Computed values

We ran DFT-r2SCAN on the (10-10) surface of SrAg4Sb2 in R-3m (4.1 Å film) and found that its calculated band gap is 0.0 eV. When a (111) surface slab of Ta (around 13 angstroms thick, outermost tantalum swapped out for titanium) is calculated with DFT-PBEsol, the density of states within about 0.2 eV of the Fermi level is 1.423 states/eV per atom. When Zr2NbMn8Al in P3m1 is calculated with DFT-r2SCAN, the density of states within about 0.4 eV of the Fermi level is 0.941 states/eV per atom, the spin polarisation near the Fermi level is 23.97 % and the largest spin moment on one atom is 2.305 μB. We ran DFT-PBE on the (0001) facet of Al2Cu in P-3m1 (6.2 Å thick layer) and found that its surface energy is 1.1 J/m². When the (100) facet of C38-type MnAlGe (9.6 Å thick layer) is calculated with DFT (LDA), the density of states within about 0.2 eV of the Fermi level is 0.558 states/eV per atom, the spin polarisation near the Fermi level is -13.79 % and the largest spin moment on one atom is 3.022 μB. When Al substituting for Mo (site 2 of 4) in Mo4SSe7 in P3m1 (1 in 12) is calculated with r²SCAN+D3(BJ) (remark: doubtful: the moment doesn't fit the electron count, so bands are partly filled on this k-mesh), the net spin moment of the cell is 1.934 μB and the largest spin moment on one atom is 0.697 μB. When neutral interstitial N in rock-salt TiN in Fm-3m (32-atom simulation cell) is calculated with DFT-PBEsol, the largest shift of a host atom is 0.643 Å. We ran PET-OMat-S (machine-learned potential) on the (100) facet of Co2NiAl in I4/mmm (3.6 Å thick layer) and found that its surface energy is 2.2 J/m². When GeSb2STe3 in R3m is calculated with rev-vdW-DF2, the formation energy is -0.2 eV per atom. We ran DFT-PBE on neutral Zn on the Te site (site 5 of 6) in CdHgZn4Te6 in P3m1 (vs. pure elements, 36 atoms/cell) (remark: doubtful) and found that its formation energy is 2.1 eV. When a 2D form of ordered PtS0.5SeTe0.5 in P3m1 (2 monolayers) is calculated with PBE+D3(BJ), the cleavage energy is 0.8 J/m². When InAlO3 in C2/m is calculated with DFT-PBEsol (remark: doubtful), the hole mass (harmonic mean over directions) is 3.193 m_e. We ran DFT-r2SCAN on neutral Pb on the Sn site in PbSnTe2 in Cmmm (-1% biaxial strain in the (110) plane (cubic {100}), 32-atom supercell, referenced to the pure elements) (remark: doubtful: it includes the strain energy of another functional's geometry) and found that its formation energy is -0.4 eV. When ordered Si0.5Ge0.5O2 in Cmmm is calculated with PW91, the calculated band gap is 2.7 eV. When Sn substituting for Ti in VTiCN in R3m (dopant: Sn, 25%) is calculated with DFT-r2SCAN, the density of states within about 0.4 eV of the Fermi level is 0.471 states/eV per atom. We ran DFT-PBEsol on half-Heusler TiCoSb (remark: doubtful) and found that its hole mass (harmonic mean over directions) is 0.759 m_e. Experiment gives it a hole mass of 0.59 m_e (half-Heusler C1b, single crystal, light holes, ARPES). We ran DFT-PBE on the (100) facet of rutile-type ZrO2 (9.7 Å thick layer) and found that its calculated band gap is 3.8 eV. When bulk ZrO2 (phase not stated) is measured, the band gap is 5.8 eV. When the (010) surface of GaAl4As5 in Cm (4.0 Å film) is calculated with DFT-PBEsol, the surface energy is 0.6 J/m². We ran DFT-PBE on Fe substituting for Co in Ir2CoAl in P-3m1 (1/8 substitution) and found that its density of states within about 0.4 eV of the Fermi level is 0.833 states/eV per atom, its spin polarisation near the Fermi level is 2.11 %, its net spin moment of the cell is 1.05 μB and its largest spin moment on one atom is 2.839 μB. When a sheet of Ga2TeSe in R3m (1 layer) is calculated with r²SCAN+D4 (remark: doubtful), the ionization potential is 5.3 eV. We ran DFT-PBE on a neutral Cs vacancy in CsHgF3 in P4/mmm (under -1.2% of biaxial strain in the (001) plane, 30-atom cell, from the pure elements) (remark: doubtful: it includes the strain energy of another functional's geometry) and found that its formation energy is 4.7 eV. When InGa2Al3P6 in P31m is calculated with DFT (LDA), the volume is 21 Å³ per atom. When the (100) surface of Ni2AlBi in Pmn21 (5.9 Å film) is calculated with DFT-PBE (remark: doubtful: it includes the strain energy of another functional's geometry), the surface energy is 0.9 J/m². When P substituting for Se in SnSSe in P2/m (1/8 substitution) is calculated with r²SCAN+D3(BJ), the calculated widest gap near the Fermi level is 0.603 eV and the calculated gap between filled and empty levels is 0.298 eV. In the lab, SnSSe (alloy, P-3m1) shows a band gap of 1.59 eV (nanostructure, diffuse reflectance). When As substituting for S (site 3 of 4) in NbW3S8 in Pmm2 (1/16 substitution) is calculated with PBE+D3(BJ) (remark: doubtful), the density of states within about 0.4 eV of the Fermi level is 0.347 states/eV per atom. We ran DFT (LDA) on a 2D form of ordered In0.75Ga0.25Se0.75S0.25 and found that its calculated band gap is 1.8 eV. We ran DFT-PBE on the (110) facet of CoNiAl2 in P4/mmm (6.1 Å thick layer) and found that its density of states within about 0.2 eV of the Fermi level is 0.572 states/eV per atom, its spin polarisation near the Fermi level is 5.01 % and its largest spin moment on one atom is 0.305 μB. We ran MACE-MPA-0 (machine-learned potential) on Ni6CuAgAl8 in Cmmm and found that its formation energy is -0.5 eV per atom. When a (11-20) surface slab of ordered Cd0.5Hg0.5Te (approx. thickness: 9 Å, orientation: {110} (parent cubic basis), substitution: Se for outermost Te) is calculated with DFT-HSE06, the calculated band gap is 1.4 eV. When ordered CoGe0.5Si0.5 in P2_1 is calculated with DFT-PBE (remark: doubtful: it includes the strain energy of another functional's geometry), the formation energy is -0.4 eV per atom. We ran DFT-r2SCAN on a neutral O vacancy (site 1 of 6) in Hf3ZrO8 in Pmm2 (48-atom cell, from the pure elements) and found that its formation energy is 6.2 eV. When the (010) facet of LuYNi2In in Amm2 (7.7 Å thick layer) is calculated with DFT-PBEsol, the work function is 3.7 eV.